Computed values

crystal	space group	theory	volume per atom [Å^3/atom]	measured
LiIrF4	P21212	r2SCAN+U	11.2	-
Cs2HgPdI6	I4/mmm	r2SCAN+rVV10	40.7	-
LaRh3	Pm-3m, no. 221	GGA-PBE	17.7	LaRh3 (R-3m): volume 18.06 Å³/atom (diffraction)
ordered La2Mg0.5Zn0.5Si2	P4/m, no. 83	r2SCAN+rVV10	24.6	-
TbPt2Zn	P63/mmc, no. 194	GGA-PBE	19.1	-
Li2TiVO4	I-4m2, no. 119	r²SCAN	8.6	-
Cu2GaS2Br	I-4m2, no. 119	r2SCAN+rVV10	19.6	-
KAuTe	P63/mmc, no. 194	r2SCAN+rVV10	30.4	volume 30.36 Å³/atom (diffraction)
Ta2Se	P4/nmm	vdW-DF-cx	18.5	volume 18.67 Å³/atom (diffraction)
YbPt	Pnma, no. 62	r²SCAN	21.7	volume 20.63 Å³/atom (diffraction)
NaPF6	P21/c, no. 14	r²SCAN	13.1	NaPF6 (Fm-3m): volume 13.79 Å³/atom (diffraction)
Mg2CdAs2	Cm	r2SCAN+rVV10	21.7	-
Zn3Ga2Te2O12	P1, no. 1	r²SCAN	11.7	-
Li2AuF6	C2/m, no. 12	r²SCAN	10.8	-
Cs3HS2O8	C2/m	r²SCAN	18.1	-
Gd2Pd	Pnma	r²SCAN	26.1	-
Bi4Al3I13	Cm	r2SCAN+D4	43.7	-
K2AgMoF6	Fm-3m, no. 225	r2SCAN+U	17.1	-
Co2ZnGa2	C2/m	r²SCAN	13.8	-
CuScSnSe3	Ama2, no. 40	r²SCAN	22.6	-
RbCa(O2)3	Pm-3, no. 200	r²SCAN	14.2	-
LiI·6H2O	R-3	r2SCAN+D3	10.0	-
KMg4As2P	R-3m, no. 166	r2SCAN+rVV10	24.2	-
Sc2FeSi2	P4/mbm, no. 127	r²SCAN	16.4	-
HfV2H5	R3, no. 146	r²SCAN	7.4	-
ordered Cs0.5K0.5FeO2	P2221, no. 17	r²SCAN	17.1	-
LaPdAl	Pnma, no. 62	r²SCAN	22.0	-
Ag2HgSnS4	I-4, no. 82	GGA-PBE	25.4	-
ZrMoI7	C2/m	r2SCAN+rVV10	39.9	-
PoSe2	C2/m, no. 12	r2SCAN+D4	29.7	-
Gd3AuAl5	P-62m, no. 189	r²SCAN	21.3	-
S2Br2	Aea2, no. 41	r2SCAN+rVV10	28.6	volume 30.02 Å³/atom (diffraction)